Computed values

- ZnSiO₃ (Ibam), -0.75% uniaxial strain along [100]: PBEsol electron effective mass 0.46 m_e
- scandium yttrium nitride (Sc₂YN₃) (P3̄m1), +0.5% biaxial strain in the (0001) plane: PET-OMat-S (machine-learned potential) cell volume per atom 12.7 Å³ per atom
- InAlSb2 (R3m), +1.5% biaxial strain in the (0001) plane, other dimensions held: PBEsol elastic strain energy 4.999 meV atom⁻¹, ⟨σ∥⟩ (tension positive) 1.625 GPa
- CaNi₂Cd₃ intermetallic (Cmcm): PBE net magnetic moment μ 0.00 μB/atom
- L12 Ni₃Mn, -0.75% biaxial strain in the (001) plane: SevenNet-l3i5 (machine-learned potential) elastic strain energy 0.771 meV atom⁻¹, ⟨σ∥⟩ (tension positive) -1.483 GPa
- Mo2S3Te (P3m1), +3% uniaxial strain along [0001]: PET-OMAD-S+D3(BJ) (machine-learned potential) cell volume per atom 18.2 Å³ per atom
- cadmium tin zinc oxide (CdSn₂ZnO₄) (P4mm), on the lattice of MgSn2ZnO4: LDA calculated lowest direct bandgap 1.089 eV
- strontium zirconium titanium oxide (Sr₃ZrTi₂O₉) (P4/mmm), -1% biaxial strain in the (110) plane: r2SCAN strain along the (110) plane normal 0.659 %
- VWTaTiC₂ (Pm), +2.25% uniaxial strain along [100]: r2SCAN cell volume per atom 12.6 Å³ per atom
- SnGe (F-43m): GFN1-xTB (tight binding) cell volume per atom 28.3 Å³ per atom
- Mo₆SbS₈ (R3̄), +4.5% biaxial strain in the (0001) plane: rev-vdW-DF2 calculated band gap 0.00 eV
- CdGa2As2 (Cmmm), at 6 GPa: r2SCAN+D3(BJ) longest Ga bond length in the first coordination shell 2.744 Å, volume strain εV -7.323 %
- hcp Ni: PBE polycrystalline P-wave velocity 5.789 km/s, aggregate shear-wave velocity VS 2.948 km/s, elastic Debye temperature θD 443.5 K [measured: Ni (Fm-3m): longitudinal speed of sound = 5.6 km/s (isotropic), transverse speed of sound = 3 km/s (polycrystal, 295 K), Debye temperature = 441 K (calorimetric, from heat capacity at moderate temperatures)]
- NaPO3 (R-3c): PBE cell volume per atom 8.3 Å³ per atom [measured: NaPO3 (P21/c): volume = 13.00 Å³/atom (diffraction)]
- TiSiO₄ (P2), +3.6% biaxial strain in the (001) plane: r2SCANh calculated band gap 4.93 eV
- silver copper oxide (AgCuO) (Cmme), at 2.5 GPa: HSE06 (remark: doubtful: the step to a band edge, which was taken from another method's bands, may not hold here) calculated band gap 1.40 eV